{"formula": "TiMoTaC3", "sg": "P3m1", "case": "P = 16 GPa", "xc": "HSE", "N(E) within ~0.2 eV of EF [states/eV per atom]": 0.240}
{"formula": "CoPd2NiSi4", "sg": "Pm", "xc": "DFT-LDA", "N(E) within ~0.2 eV of EF [states/eV per atom]": 0.257}
{"formula": "YMnC2", "sg": "Cmcm", "case": "spin spiral, turn angle 90°", "xc": "HSE", "theoretical electronic band gap [eV]": 0.00}
{"formula": "Pd2NiSi4", "sg": "C2/m", "case": "ε_[100] = -0.8%, uniaxial", "xc": "DFT-LDA", "N(E) within ~0.2 eV of EF [states/eV per atom]": 0.341}
{"formula": "BaBiCuSe3", "sg": "Cmcm", "xc": "GGA-PBEsol", "volume [Å³ per atom]": 25.8}
{"formula": "HgZn3S4", "sg": "P3m1", "case": "biaxial ε∥ = -1%, (0001) plane", "xc": "TASK", "average electron effective mass [m0]": 0.24}
{"formula": "Hf3Ti3Ge2Si", "sg": "P-62m", "xc": "GGA-PBEsol", "E_form [eV atom⁻¹]": -0.79}
{"formula": "InGa2BP4", "sg": "Imm2", "xc": "GFN1-xTB (tight binding)", "volume [Å³ per atom]": 20.7}
{"formula": "K2Li2RhO4", "sg": "C2/m", "xc": "SevenNet-l3i5 (machine-learned potential)", "volume [Å³ per atom]": 12.5}
{"formula": "Pt5Cu2Al7", "sg": "Cmmm", "case": "biaxial ε∥ = -1.6%, (001) plane", "xc": "SOGGA", "volume [Å³ per atom]": 13.7}
{"formula": "Cu4Al2InBS8", "sg": "C2", "case": "biaxial ε∥ = +1%, (001) plane", "xc": "GGA-PBEsol", "volume [Å³ per atom]": 17.8}
{"formula": "Na2MgZrSeS3", "sg": "Pm", "xc": "HSE", "theoretical electronic band gap [eV]": 1.78}
{"formula": "Mo2TiVSe8", "sg": "Pmm2", "xc": "rVV10", "volume [Å³ per atom]": 21.5}
{"formula": "C4H24F12N12Zr2", "sg": "P-1", "xc": "r²SCAN", "average nearest-neighbour interatomic distance [Å]": 1.260, "shortest bond length from N to its first coordination sphere [Å]": 1.009, "distance from N to its farthest first-shell neighbor [Å]": 1.017}
{"formula": "fcc elemental ruthenium", "xc": "HSE12s", "volume [Å³ per atom]": 13.1, "measured": "Ru (P63/mmc): volume = 13.57 Å³/atom (diffraction)"}
{"formula": "UPTe", "sg": "I4/mmm", "xc": "r²SCAN", "net spin moment [μB per atom]": 0.65, "measured": "saturation moment per atom = 0.4567 μB (5 K, spontaneous moment from easy-axis magnetisation)"}
{"formula": "C6Cl4O2", "sg": "P2_1/c", "case": "biaxial ε∥ = +3%, (001) plane", "xc": "r2SCAN+D3(BJ)", "volume [Å³ per atom]": 17.1, "measured": "unstrained C6Cl4O2 (P21/c): volume = 16.71 Å³/atom (123 K, diffraction)"}
{"formula": "MgHfN2", "sg": "P3m1", "xc": "HSE", "E_form [eV atom⁻¹]": -1.43}
{"formula": "La2STeH2", "sg": "P-3m1", "xc": "HSE", "theoretical direct band gap [eV]": 2.517, "directional harmonic mean hole mass ⟨1/mh*⟩⁻¹ [m0]": 0.643}
{"formula": "LiAgSn2Te2F2", "sg": "P-4m2", "xc": "r²SCAN", "directional harmonic mean hole mass ⟨1/mh*⟩⁻¹ [m0]": 0.612}
{"formula": "Ir7In", "sg": "Fm-3m", "xc": "HSE", "volume [Å³ per atom]": 14.6}
{"formula": "Hf2W2N3", "sg": "Imm2", "case": "biaxial ε∥ = -1%, (010) plane", "xc": "r²SCAN", "volume [Å³ per atom]": 11.8}
{"formula": "InGa6N4As3", "sg": "R3m", "case": "biaxial ε∥ = +1%, (0001) plane", "xc": "r²SCAN", "N(E) within ~0.4 eV of EF [states/eV per atom]": 0.087, "strain-induced change in total energy [meV per atom]": 2.147, "average of the two in-plane principal stresses (tension taken as positive) [GPa]": 2.089}
{"formula": "RhSn", "sg": "R-3m", "xc": "r²SCAN", "density [g/cm3]": 10.29, "average nearest-neighbour interatomic distance [Å]": 2.723, "lattice parameter a [Å]": 3.223, "c [Å]": 11.93, "shortest interatomic distance involving Rh [Å]": 2.723}